PBEsol run on rhombohedral HfZrCN (space group R3m, No. 160), (11-20) face, film thickness 4.9 Å finished: work function = 3.43 eV
WC run on rhombohedral CsKBr2 (space group R-3m, No. 166), (11-20) face, film thickness 9.9 Å (remark: doubtful: it includes the strain energy of another functional's geometry) finished: surface energy σ = 0.18 J/m2
PBEsol run on monoclinic Zr2TiN3 (space group P2/m, No. 10) finished: electronic DOS in a window of about ±0.4 eV centered on the Fermi energy = 0.375 states/eV per atom
PBE run on orthorhombic InAlP2 (space group Pmn21, No. 31) finished: computed E_gap = 1.51 eV; vs observed: In0.5Al0.5P (zincblende random alloy, F-43m): smallest direct gap = 2.6 eV (film, low-temperature optical absorption)
HSE06@PBE run on zinc-blende SnC (space group F-43m) finished: computed E_gap = 1.35 eV
PET-OMAD-S (machine-learned potential) run on trigonal MgCdS2 (space group P3m1, No. 156) finished: cell volume per atom = 23.6 Å³ per atom
PBE+D3 run on alpha-SnO finished: computed Eg^dir = 1.988 eV; vs observed: smallest direct gap = 2.27 eV
rSCAN run on cubic LaB6 (space group Pm-3m, No. 221), neutral boron interstitial, 28-atom simulation cell, B-rich chemical potentials (remark: doubtful: it includes the strain energy of another functional's geometry) finished: defect formation energy = 4.30 eV
PBEsol run on Rh, thin film exposing the (311) face, thickness: approx. 11 Å finished: electronic DOS in a window of about ±0.2 eV centered on the Fermi energy = 1.497 states/eV per atom
r2SCAN run on trigonal GaAlAs2 (space group P3m1, No. 156), (11-20) face, film thickness 8.0 Å finished: surface energy σ = 0.70 J/m2
SevenNet-l3i5 (machine-learned potential) run on sylvite (KCl) finished: E_f = -2.01 eV/atom; vs observed: formation enthalpy = -436.75 kJ/mol (298.15 K)
r²SCAN+D3(BJ) run on Te, thin film exposing the (0001) face, thickness: approx. 12 Å finished: EA = 5.02 eV
PBE+D3 run on SnSi2O6 (space group C2) finished: computed largest energy gap near the Fermi level = 3.258 eV, computed gap between the highest occupied and lowest unoccupied levels = 3.258 eV
PET-MAD-S 1.6 (machine-learned potential) run on CdHg2STe2 (space group P3m1) (remark: without LO-TO splitting) finished: highest-frequency Γ mode without LO–TO splitting = 236 cm-1
PBEsol run on VN, thin film exposing the (11-20) face, ca. 8 Å thick, outermost vanadium exchanged for titanium finished: average nearest-neighbor distance ⟨dNN⟩ = 2.002 Å, thickness t measured between outermost atomic centres = 6.832 Å, substituent–host nearest-neighbor distance in the film = 1.948 Å
rVV10 run on monoclinic Ge4STeSe2 (space group Pm, No. 6) finished: E_f = -0.24 eV/atom
PBEsol run on full-Heusler MnNi2Sn, (110) face, film thickness 8.4 Å finished: net magnetic moment μ = 1.08 μ_B/atom
PBE run on rhombohedral In2Al5 (space group R-3m, No. 166), (11-20) face, film thickness 6.2 Å finished: surface energy σ = 0.50 J/m2
PBEsol run on tetragonal RuNiSi4 (space group P4/mmm, No. 123) finished: cell volume per atom = 13.9 Å³ per atom
PBEsol run on AsP (space group R3m) finished: E_f = 0.03 eV/atom
PET-OMat-S (machine-learned potential) run on monoclinic YAl4N5 (space group C2/m, No. 12), (100) face, film thickness 8.7 Å finished: surface energy σ = 2.18 J/m2
PBEsol run on Zn3STe2 (space group P3m1), (11-20) surface, 8.3 Å film finished: EA = 3.58 eV
r2SCAN run on rhombohedral MgGeBr6 (space group R3, No. 146) finished: electron band mass = 0.72 m0
HSE06@PBE run on rhombohedral Ge3Si (space group R3m, No. 160), (11-20) face, H-terminated 9.9 Å slab finished: valence band maximum below the vacuum level = 4.72 eV